First-principles data

matlockite-type calcium hydride bromide, two-dimensional (2D) nanosheet, 3 monolayers
functional: PBE
valence band maximum below the vacuum level: 6.88 eV

calcium difluoride (CaF2), slab cut parallel to the (111) plane, thickness ~13 Å, H replacing the outermost F atoms
functional: PBE
valence band maximum below the vacuum level: 5.98 eV

1T-hafnium(IV) selenide (P-3m1, trigonal), P at the Se position, on 1 of 18 sublattice sites
functional: PBE+D3(BJ)
remark: doubtful
substitution energy E_sub: 1.72 eV

Ge2SbGaTe5 (P3m1, trigonal), neutral Sb on the Te site (next to 3 Ga), 36-atom supercell
functional: rev-vdW-DF2
DOS near E_F (about ±0.4 eV): 0.340 states/eV per atom

GaInSeTe (R3m, rhombohedral), Bi at the Te position, on 1 of 7 sublattice sites
functional: r²SCAN+D3(BJ)-ATM+SOC
remark: doubtful: it includes the strain energy of another functional's geometry
substitution energy E_sub: 1.44 eV

chromium disilicide (CrSi2) (I4/mmm, tetragonal), (110) surface plane, 10.8 Å thick layer
functional: SevenNet-l3i5 (machine-learned potential)
surface formation energy: 1.64 J/m^2

SnNbSeS3 (Pm, monoclinic)
functional: LDA
electronic DOS g(E_F): 0.463 states/eV per atom

Ta2Si (I4/mcm)
functional: PW91
DOS near E_F (about ±0.2 eV): 0.567 states/eV per atom

(110)-oriented InNa surface (Pm-3m, cubic), 16.1 Å thick layer
functional: PBE
surface formation energy: 0.16 J/m^2

2H-tungsten(IV) sulfide (P63/mmc, hexagonal), two-dimensional (2D) nanosheet, 1 monolayer
functional: PW91
computed E_gap: 1.89 eV
measured: WS2 (monolayer 1H, P63/mmc): optical gap = 2.1 eV (monolayer, 78 K, photoluminescence)

ordered PtS0.4Se1.6 (P-3m1, trigonal), neutral Se self-interstitial, 45-atom supercell
functional: PBE+D3(BJ)
DOS near E_F (about ±0.4 eV): 0.238 states/eV per atom

(010)-oriented Ge2BiSbTe5 surface (Cm, monoclinic), 9.1 Å thick layer
functional: PBEsol
mean nearest-neighbour distance: 2.804 Å
slab thickness between the outermost nuclei: 6.681 Å
minimum interatomic distance: 2.686 Å

(11-20)-oriented Li2HCl surface (R-3m, rhombohedral), 5.0 Å thick layer
functional: PET-MAD-S 1.6 (machine-learned potential)
surface formation energy: 0.43 J/m^2

Mo2S3Se (P3m1), neutral S-on-Se antisite, 24-atom cell, from the pure elements
functional: LDA
remark: doubtful: it includes the strain energy of another functional's geometry
E_form: -0.58 eV

(11-20)-oriented LuYO3 surface (P3m1, trigonal), 7.3 Å thick layer
functional: HSE06@PBE
computed E_gap: 4.28 eV

epsilon-Sn2Au, neutral Sn on the Au site, 24-atom supercell
functional: PBEsol
average outward relaxation of the first-neighbor shell around the defect: 0.147 Å
max. displacement of host atoms: 0.375 Å

(10-10)-oriented Hf5Sc surface (P-62m, hexagonal), 14.3 Å thick layer
functional: r2SCAN
DOS near E_F (about ±0.2 eV): 0.675 states/eV per atom

2H-Si0.5Ge0.5, P at the Ge position, on 1 of 24 sublattice sites
functional: MS2
remark: doubtful: it includes the strain energy of another functional's geometry
substitution energy E_sub: 0.44 eV

orthorhombic platinum monosilicide (Pnma, orthorhombic), neutral Pt vacancy, in the platinum-rich limit, using a cell of 32 atoms
functional: PET-MAD-S 1.6 (machine-learned potential)
E_form: 2.00 eV

TiTaRu2 (P4/mmm), (110) surface, 6.5 Å film
functional: PBE
remark: doubtful
DOS near E_F (about ±0.2 eV): 0.750 states/eV per atom

wurtzite GaAs (P63mc), (10-10) surface, 6.9 Å film
functional: GLLB-SC
computed minimum direct band gap: 1.894 eV
measured: bulk GaAs (F-43m): band gap = 1.4 eV (300 K)

Mg2TiSiO6 (R3)
functional: PBE0
computed largest E_g near the Fermi energy: 5.892 eV
computed occupied-unoccupied gap: 5.892 eV

(001)-oriented NiPd2IrGe2 surface (P-4m2, tetragonal), 6.4 Å thick layer
functional: LDA
vacuum work function: 4.91 eV

(010)-oriented Sr2CN2Cl2 surface (C2/m, monoclinic), 8.5 Å thick layer
functional: HSE06@PBE
computed E_gap: 4.30 eV

Al2PAs (P3m1)
functional: HSEsol
computed E_gap: 2.35 eV

ordered SnS1.25Se0.75 (R3m, rhombohedral)
functional: PBE
CBM effective mass: 0.37 mₑ

(110)-oriented Au2Cs2Br3Cl3 surface (Fmm2, orthorhombic), 4.0 Å thick layer
functional: PBE
remark: doubtful: the k-mesh, or the interpolation on it, may be too coarse
valence band maximum below the vacuum level: 5.94 eV

Sn2Li5 (R-3m, rhombohedral), neutral Li vacancy (next to 4 Li and 4 Sn), 28-atom supercell
functional: r2SCAN
average outward relaxation of the first-neighbor shell around the defect: -0.197 Å
max. displacement of host atoms: 0.417 Å

ordered Sn0.5Si0.5O2 (Pmn21, orthorhombic)
functional: PBEsol
volume per atom: 10.0 Å^3/atom

chromous fluoride (CrF2) (P21/c, monoclinic), (010) surface plane, 11.6 Å thick layer
functional: PBEsol
computed E_gap: 0.00 eV

ZnCd3MgTe5 (Cm, monoclinic), Bi at the Te position (next to 1 Cd and 3 Mg), on 1 of 15 sublattice sites
functional: PBEsol
a-axis lattice constant: 7.821 Å
b: 4.519 Å
lattice constant c: 18.80 Å
mean dopant-site bond length (CN = 4): 2.811 Å
ΔV_atom/V_atom: 0.404 %

aluminium arsenide (AlAs)
functional: r2SCAN
polycrystalline P-wave velocity: 6.082 km s⁻¹
speed of sound (shear waves, polycrystal): 3.495 km s⁻¹
Debye temperature from elastic constants: 407.2 K
measured: longitudinal speed of sound = 5.7 km/s (approximate, derived from GaAs/AlAs superlattice line frequencies with elastic model, along growth axis, Raman folded acoustic phonons), Debye temperature = 417 K (cubic, 300 K)